Computed values

[AM05] Sr3ReH7 (P63/mmc, #194), uniaxial strain ε = -1.5% along [0001]: calculated band gap = 1.1 eV
[PBE] ordered Ge0.25Si0.75 (P3m1, #156), +1.6% uniaxial deformation along [0001], cell otherwise fixed: mean distance to the nearest neighbour = 2.402 Å, shortest distance from Si to its first shell of neighbours = 2.392 Å, longest distance from Si to its first shell of neighbours = 2.470 Å
[rVV10] herzenbergite (tin(II) sulfide), (100) in-plane biaxial strain of -1.2%: volume = 25 Å³/atom; vs measured: unstrained SnS (Pnma): volume 24.31 Å³/atom (diffraction)
[PET-OMat-S (machine-learned potential)] NiCo2As2Cl2 (Cm, #8): formation energy = -0.2 eV/atom
[LDA] CsCl-type PdIn: bulk modulus = 155 GPa
[PBE+U] Li2MgMn3O8 (R-3m, #166): net magnetic moment = 0.6 μB/atom; vs measured: Li2MgMn3O8 (P4332): net moment 0.643 μB/atom (roughly, at 1.8 K, by magnetisation measurements, on a polycrystal)
[PBE] ordered Sn0.75Si0.25 (P3m1, #156), (0001) in-plane biaxial strain of -2%: strain normal to the (0001) plane = 0.949 %
[PBEsol] CuAuSn8 (C222): density of states within about 0.2 eV of the Fermi level = 0.457 states/eV per atom
[GLLB-SC] PbMgSeTe (P3m1, #156): mean electron effective mass = 0.46 m_e
[LDA] CdSe (Fm-3m): volume = 21 Å³/atom; vs measured: CdSe (P63mc): volume 28.05 Å³/atom (diffraction)
[PBE+U] EuIr2Pb2 (P4/nmm, #129): largest spin moment on one atom = 6.740 μB
[MACE-MPA-0 (machine-learned potential)] Li4Mg2PbSn (R-3m, #166), +3% uniaxial deformation along [0001], cell otherwise fixed: energy relative to the unstrained cell = 3.535 meV/atom, uniaxial stress, positive in tension = 1.879 GPa
[MACE-MPA-0 (machine-learned potential)] Mg4Zn3O7 (R-3m, #166), R-3m-ordered, unlike-pair fraction 43%: elastic Debye temperature = 626.3 K
[PBEsol] CdI2-type rhodium ditelluride, (0001) in-plane biaxial strain of -2.4% (remark: without LO-TO splitting): highest zone-center phonon frequency = 202 cm-1
[EAM (force field)] TaWCo6 (P-6m2, #187), uniaxial strain ε = +2.4% along [11-20]: volume = 12 Å³/atom
[PBEsol] Ga2S2Te (I41md, #109), (001) in-plane biaxial strain of -1.2% (remark: doubtful): hole mass (harmonic mean over directions) = 0.467 m_e
[r²SCAN] Mn3GaN (manganese gallium nitride) (Pm-3m, #221), (001) in-plane biaxial strain of +1.6%: density of states within about 0.2 eV of the Fermi level = 0.624 states/eV per atom, spin polarisation near the Fermi level = -38.15 %, largest spin moment on one atom = 2.963 μB; vs measured: unstrained Mn3GaN (cubic, Pm-3m): ordered moment 2.34 μB (for Mn, 4.2 K)
[PBE+D3(BJ)] MgI2O6 (P3, #143), (0001) in-plane biaxial strain of +1.6%: calculated smallest direct gap = 3.530 eV
[r²SCAN+D3(BJ)] BiSbSeTe2, freestanding sheet, isotropic in-plane strain of -1.5%: mean electron effective mass = 0.11 m_e
[r²SCAN] Sr2ZrTiO6 (Pmm2, #25) (remark: doubtful): formation energy = -3.5 eV/atom
[PET-OMat-S (machine-learned potential)] ordered Si0.5Ge0.25Sn0.25 (P3m1, #156) (remark: doubtful: it relaxed to a cell whose proportions differ from the given one's by over 8%): volume = 24 Å³/atom
[RPBE] hexagonal lanthanum oxysulfide, (0001) in-plane biaxial strain of +0.75%: lowest optical phonon at the zone centre (negative if imaginary) = 96.33 cm⁻¹
[PBEsol] CuAsTe2 (P-4m2, #115): formation energy = 0.1 eV/atom
[PBE] Pt4PbBi2Sb (Pmm2, #25), (001) in-plane biaxial strain of +3%: density of states within about 0.2 eV of the Fermi level = 0.508 states/eV per atom, mean in-plane stress, positive in tension = 3.773 GPa
[PBEsol] K3W4O12 (Im-3m): formation energy = -2.2 eV/atom
[PBE] Ba2SrHf3O9 (Cmmm, #65): calculated smallest direct gap = 3.925 eV
[r²SCAN] BiFe2SbO6 (Cm, #8), (100) in-plane biaxial strain of +2%: largest spin moment on one atom = 4.076 μB
[PBE] FeCoPdNi (Pmmm, #47), +3.6% shear deformation between [001] and [100]: net magnetic moment = 1.4 μB/atom; vs measured: unstrained Fe0.25Co0.25Ni0.25Pd0.25 (alloy, Fm-3m): saturation moment per atom 1.478 μB (magnetization isotherm at 50 K)
[SCAN] rock-salt silver(I) iodide: calculated band gap = 1.0 eV; vs measured: AgI (phase not stated): band gap 2.9 eV (approximate)
[HSE03] YInAl2N4 (P2/m): calculated band gap = 2.4 eV
[PET-OMat-S (machine-learned potential)] BaSrTa2O6 (P4/mmm, #123): elastic constant C44 = 50.51 GPa
[r²SCAN] In4Al2B2Sb3As5 (Amm2, #38), +3.38% shear deformation between [100] and [010]: mean distance to the nearest neighbour = 2.381 Å, shortest distance from Al to its first shell of neighbours = 2.449 Å, longest distance from Al to its first shell of neighbours = 2.619 Å